Ag5LaS4 in C2/m, no. 12 by r2SCAN-L (remark: doubtful) -> reciprocal of the direction-averaged inverse hole effective mass 0.926 mₑ
YLuAl2O6 in P-3m1, +1% uniaxial strain along [1-100] by HSE06 hybrid DFT -> calculated electronic band gap 5.28 eV
GaMgF5 in C2/c, no. 15, (100) plane strained biaxially by -3.6% by HSE06 hybrid DFT -> distance from F to its farthest first-shell neighbor 1.974 Å, strain along the (100) plane normal 0.400 %
HgCdS2 in Pna2_1, no. 33, (001) plane strained biaxially by -1.5% by HSE06 hybrid DFT -> calculated electronic band gap 1.27 eV
Cu3AgRu2 in Amm2, no. 38, uniaxial [001] strain of +1.5% by r2SCAN+SOC -> mean atomic volume 13.5 Å³ per atom
Sn4Pd in Ccce, no. 68, uniaxial [100] strain of +2% by r2SCAN meta-GGA -> distance from Pd to its farthest first-shell neighbor 2.817 Å, average lateral strain -0.639 %
CaZnGe in P63/mmc by HSE06 hybrid DFT -> average DOS within approximately ±0.2 eV of the Fermi level 0.122 states/eV per atom
ScY2BN4 in I-4m2, no. 119 by PET-MAD-S 1.6 (machine-learned potential) -> mean atomic volume 12.4 Å³ per atom
TiPt2Se6 in C2/m by rev-vdW-DF2 -> optical reflectance for 589 nm light 48.20 %, n at 589 nm 3.795, 589 nm extinction coefficient 2.513, n at 193 nm 1.636, 193 nm extinction coefficient 1.566
Bi2InMgPd8Mn4 in C2/m, no. 12 by HSE06 hybrid DFT -> calculated electronic band gap 0.00 eV
Ba2CdO3 in I4/mmm, on the lattice of Sr2CdO3 by SevenNet-l3i5 (machine-learned potential) -> elastic stiffness c44 20.68 GPa, Poisson's ratio (Voigt–Reuss–Hill average) 0.365
Hg2Be4S3Se3 in P3m1 by HSE06 hybrid DFT -> crystal density 5.545 g/cm3, mean nearest-neighbor separation 2.195 Å, unit cell dimension a 3.755 Å, unit cell dimension c 18.89 Å, average nearest-neighbor distance at the 4-coordinate Be site 2.233 Å
Hf2N2Se in Immm by SevenNet-0+D3(BJ) (machine-learned potential) -> Hill shear modulus 42.42 GPa, Young's modulus E in the Hill approximation 114.8 GPa, energy relative to the P63/mmc phase 95.64 meV atom⁻¹, Poisson's ratio (Voigt–Reuss–Hill average) 0.353, longitudinal sound speed in the polycrystalline material 4.578 km s⁻¹, v_t (polycrystal) 2.181 km s⁻¹
SnGa5La3O14 in P321, no. 150, (0001) plane strained biaxially by -3% by r2SCANh -> calculated electronic band gap 5.09 eV [lab value: unstrained SnGa5La3O14 (P321): band gap 4.6 eV (UV-vis absorption edge)]
orthorhombic Np by DFT (PBEsol) -> unit cell dimension a 6.492 Å, unit-cell parameter b 4.603 Å, unit cell dimension c 4.719 Å, crystal density 22.33 g/cm3, mean nearest-neighbor separation 2.462 Å, shortest Np nearest-neighbor distance 2.462 Å [lab value: a = 6.663, b = 4.723, c = 4.887 Å (diffraction, on the paper's own axes), density 20.45 g/cm³ (α (A24), X-ray)]
RuOsRb2F12 in C2, no. 5 by DFT (PBEsol) -> crystal density 3.458 g/cm3, mean nearest-neighbor separation 1.994 Å, unit cell dimension a 12.65 Å, unit-cell parameter b 9.889 Å, unit cell dimension c 5.957 Å, conventional unit cell angle β 117.2 °
Ag2GeSSe2 in Cmc2_1, no. 36, +2.4% biaxial strain parallel to (001), zero out-of-plane strain by DFT-LDA (remark: doubtful: the gap is so narrow that the bands may be crossed or inverted) -> calculated minimum direct band gap 0.267 eV
PtMo2S6 in P-3m1, no. 164 by r2SCAN+rVV10 -> average DOS within approximately ±0.2 eV of the Fermi level 0.255 states/eV per atom
AlIr6Sc5 in Immm, no. 71 by r2SCAN+SOC -> mean atomic volume 16.0 Å³ per atom
AuSn3Ag12 in Fmm2, no. 42 by HSE06 hybrid DFT -> enthalpy of formation -0.03 eV/atom
NiLaO3 in Pm-3m, no. 221 by r2SCAN meta-GGA -> average DOS within approximately ±0.2 eV of the Fermi level 0.231 states/eV per atom, energy relative to the R-3c phase 12.60 meV atom⁻¹
ZnAuPt2Ba4 in P-6m2, no. 187, (11-20) plane strained biaxially by +1.6% by WC -> calculated electronic band gap 0.00 eV
NiCoFe in Pnma, no. 62 by vdW-DF-cx -> net magnetization 1.53 Bohr magnetons per atom [lab value: Fe0.333Co0.333Ni0.333 (alloy, Fm-3m): saturation moment per atom 1.702 μB (5 K, SQUID magnetometry)]
C4H6I2N2Zn in Cmcm, no. 63, at 4 GPa by DD-PBE0+SOC -> calculated electronic band gap 5.57 eV